When SrLiB9O15 (R3c) is calculated with DFT (r2SCAN), the shear modulus is 21.3 GPa, the Young's modulus is 54.7 GPa, the Poisson ratio is 0.29, the density is 2.50 g/cm³, the hydrostatic bulk modulus is 41.4 GPa and the universal anisotropy index is 2.1.

When InTlCl2 (P4mm) is calculated with r²SCAN+rVV10, the hole mass (in the ab plane) is 2.2 m_e and the hole mass (along c) is 1.2 m_e.

When ZnGdFrS3 (Cmcm) is calculated with r²SCAN+rVV10, the largest spin moment within a sphere is 6.96 μB and the best other order less best altermagnet is -1.5 meV per magnetic atom.

When TaV3C2As2 (P3m1) is calculated with DFT (r2SCAN), the electrons per atom (filled shells, Ta 5d) is 4.0, the electrons per atom (filled shells, V 3d) is 3.9, the band centre from the Fermi level (filled shells, V 3d) is -2.95 eV, the electrons per atom (filled shells, C 2p) is 3.3, the band centre from the Fermi level (filled shells, C 2p) is -4.75 eV and the electrons per atom (filled shells, As 4s) is 1.6.

When CsLiZn2H6 (C2/c) is calculated with DFT (r2SCAN), the field gradient Vzz (Cs) is -3.36 ×10²¹ V/m², the field gradient's asymmetry (Cs) is 0.70, the quadrupole coupling size (Cs) is 0.279 MHz, the highest NQR line (Cs) is 0.057 MHz, the field gradient Vzz (Li) is -0.099 ×10²¹ V/m² and the field gradient's asymmetry (Li) is 0.64.

We ran DFT (r2SCAN) on TiRhZn6 (P-6m2) and found that its plasma frequency is 2.45 eV, its rms Fermi velocity is 2.95 ×10⁵ m/s, its resistivity times mean free path is 26.6 ×10⁻¹⁶ Ω m², its lowest plasma frequency is 2.39 eV, its highest plasma frequency is 2.58 eV and its resistivity times mean free path along best axis is 20.1 ×10⁻¹⁶ Ω m².

We ran DFT (r2SCAN) on WN (Cm) and found that its states at the Fermi level per eV per atom of its element (W 5d) is 0.15 and its states at the Fermi level per eV per atom of its element (N 2p) is 0.039.

We ran DFT (r2SCAN) on IrRh2Y3 (P4/mmm) and found that its reflectance (450 nm) is 31 %, its reflectance (550 nm) is 48 %, its reflectance (633 nm) is 60 % and its reflectance (650 nm) is 62 %.

Measurements on CuH4P2O4 (Pbca) find a volume of 10.69 Å³/atom (100 K, diffraction). We ran r²SCAN+rVV10 on beta-CuH4P2O4 and found that its volume is 10 Å³/atom.

We ran DFT (r2SCAN) on Cu4Sc3Y (P4/mmm) and found that its states at the Fermi level is 0.60 per eV per atom.

We ran DFT (r2SCAN) on MgAgZnAl2 (I4mm) and found that its colour CIELAB (L*) is 87, its colour CIELAB (a*) is 0.00, its colour CIELAB (b*) is -2 and its colour CIELAB (C*) is 2.

When OsHfAs (P-62m) is calculated with DFT (r2SCAN), the colour CIELAB (L*) is 76, the colour CIELAB (a*) is 0.00, the colour CIELAB (b*) is -2 and the colour CIELAB (C*) is 2.

When TiRb3Br7 (Cm) is calculated with hybrid DFT (HSE06), the theoretical least direct gap is 2.62 eV and the theoretical band gap with spin-orbit coupling is 2.51 eV.

We ran r²SCAN+rVV10 on ordered GeTe0.75S0.25 (P2/c) and found that its distance to the next valence band is 0.08 eV.

When the 193Ir Mössbauer effect in In4IrLa (Pmma) is calculated with DFT (r2SCAN), the isomer shift against Ir metal (Ir) is -0.37 mm/s.

In the lab, Na3VSi4O11·H2O (P-1) shows a volume of 11.95 Å³/atom (diffraction). We ran r²SCAN+U on Na3VSi4O11·H2O (P-1) and found that its volume is 12 Å³/atom.

We ran DFT (r2SCAN) on Ni2TiZrGe4 (P4mm) and found that its theoretical band gap is 0.0 eV.

When MgRhGa (I4mm) is calculated with DFT (r2SCAN), the states at the Fermi level per eV per atom of its element (Rh 4d) is 0.50, the states at the Fermi level per eV per atom of its element (Ga 4s) is 0.13 and the states at the Fermi level per eV per atom of its element (Ga 4p) is 0.44.

We ran DFT (r2SCAN) on ZrUS3 (Pnma) and found that its volume is 20 Å³/atom.

We ran DFT (r2SCAN) on CuCo2La (R-3m) and found that its absorption of a small sphere in water (400 to 700 nm) is 17 μm²/μm³ and its absorption of a small sphere in water (700 to 1350 nm) is 4.6 μm²/μm³.

When LiHSeO3 (P212121) is calculated with hybrid DFT (HSE06), the theoretical band gap is 5.9 eV.

We ran r²SCAN+rVV10 on CuBi2TlS4 (Cmcm) and found that its mean Bader charge (Tl) is 0.66 e, its mean Bader charge (Bi) is 1.37 e, its mean Bader charge (Cu) is 0.49 e and its mean Bader charge (S) is -0.97 e.

When RuCrVNb (P4mm) is calculated with DFT (r2SCAN), the field gradient Vzz (Ru) is -1.20 ×10²¹ V/m², the field gradient's asymmetry (Ru) is 0.00, the quadrupole coupling size (Ru) is 13.3 MHz and the highest NQR line (Ru) is 4.00 MHz.

When SrTl2LiBr5 (Cmc21) is calculated with r²SCAN+rVV10, the volume is 32 Å³/atom.